DFT results

According to PBEsol, ordered Hf0.25Zr0.5Ti0.25O2 [I-42m] (uniaxial strain ∥ [100]: +3%) has a volume of 11 Å³/atom. At the PBEsol level, Cu3NbO4 [P-43m] shows a volume of 17 Å³/atom. When Cu (Fm-3m) is measured, the volume is 11.81 Å³/atom (diffraction). At the PBE level, Cu [Fm-3m] shows a volume of 12 Å³/atom. At the PET-OMat-S+D3(BJ) (machine-learned potential) level, beta-indium monoselenide (under 2 GPa) shows a volume of 28 Å³/atom. At the PET-OMAD-S (machine-learned potential) level, Ti10Ge5Si [Amm2] (+3% biaxial strain in the (100) plane) shows a volume of 16 Å³/atom. According to PBEsol, ordered Ge0.625Sn0.375 [Pmm2] has a volume of 27 Å³/atom. As measured, TiO2 (P42/mnm) has a volume of 10.39 Å³/atom (diffraction). At the PBE level, titanium dioxide (TiO2) [P42/nmc] shows a volume of 10 Å³/atom. When RbCl (Fm-3m) is measured, the volume is 35.63 Å³/atom (diffraction). At the PBEsol level, rock-salt rubidium chloride shows a volume of 35 Å³/atom. At the PBEsol level, chromium tantalate (CrTaO4) [I41md] ((001) in-plane biaxial strain of +3%) shows a volume of 11 Å³/atom. In experiments on unstrained GaP (F-43m), the volume is 20.24 Å³/atom (diffraction). At the PBEsol level, wurtzite gallium phosphide ((10-10) in-plane biaxial strain of +0.8%) shows a volume of 21 Å³/atom. At the PBEsol level, Pb2TiRuO6 [I4/m] (uniaxial strain ∥ [001]: -0.8%) shows a volume of 12 Å³/atom. According to MACE-MPA-0 (machine-learned potential), Sr2HfPbO6 [P4/mmm] has a volume of 15 Å³/atom. In experiments on unstrained Mo2FeB2 (P4/mbm), the volume is 10.60 Å³/atom (diffraction). At the SevenNet-0 (machine-learned potential) level, Mo2FeB2 [P4/mbm] (-1% uniaxial strain along [100]) shows a volume of 11 Å³/atom. At the PBE level, CaOsS3 [Pnma] shows a volume of 19 Å³/atom. According to CHGNet 0.3.0+D3(BJ) (machine-learned potential), Bi2TeI [R-3m] ((0001) in-plane biaxial strain of -1.5%) has a volume of 35 Å³/atom. At the PBEsol level, ordered Si0.5Ge0.5 [P63/mmc] shows a volume of 18 Å³/atom. At the MACE-MPA-0 (machine-learned potential) level, ordered PbHf0.5Zr0.5O3 [P4/mmm] shows a volume of 15 Å³/atom. According to r2SCAN, ordered CoNiSi0.5Ge0.5 [P-6m2] (under 8 GPa) has a volume of 11 Å³/atom. According to PET-OMat-S (machine-learned potential), TaWMo2N4 [P3m1] has a volume of 10 Å³/atom. At the r2SCAN level, AgAuSn8 [C222] shows a volume of 26 Å³/atom. According to PBE, TiZnGa2 [P4/mmm] has a volume of 15 Å³/atom. In experiments on Tl2Ba2CuO6 (Cmce), the volume is 15.87 Å³/atom (diffraction). According to PET-OMAD-S (machine-learned potential), Tl2Ba2CuO6 [I4/mmm] has a volume of 16 Å³/atom. According to r2SCAN, ordered InP0.5As0.5 [P-4m2] has a volume of 27 Å³/atom. At the PBE+U level, RbFeAsO4 [Pna21] shows a volume of 18 Å³/atom. At the PBE level, LaCrGa4 [Pmma] shows a volume of 19 Å³/atom. At the GFN1-xTB (tight binding) level, GaAl3As4 [P2/m] (-1% biaxial strain in the (100) plane) (remark: doubtful: it relaxed to a cell whose proportions differ from the given one's by over 8%) shows a volume of 17 Å³/atom. At the PW91 level, In2B3PSb4 [R3m] shows a volume of 23 Å³/atom. At the PBEsol level, cubic perovskite strontium ferrate(IV) (non-spin-polarized) shows a volume of 11 Å³/atom. According to GFN1-xTB (tight binding), Bi3SbSe3Te3 [Cm] ((001) in-plane biaxial strain of +1%) has a volume of 28 Å³/atom. According to PET-OMat-S (machine-learned potential), Ge2Sc2Se2Te3 [Cm] has a volume of 27 Å³/atom. According to PBEsol, Y4AsPSe3 [P-6m2] has a volume of 26 Å³/atom. According to PBEsol, Ru2Ge [P63/mmc] (under 4.5 GPa) has a volume of 14 Å³/atom.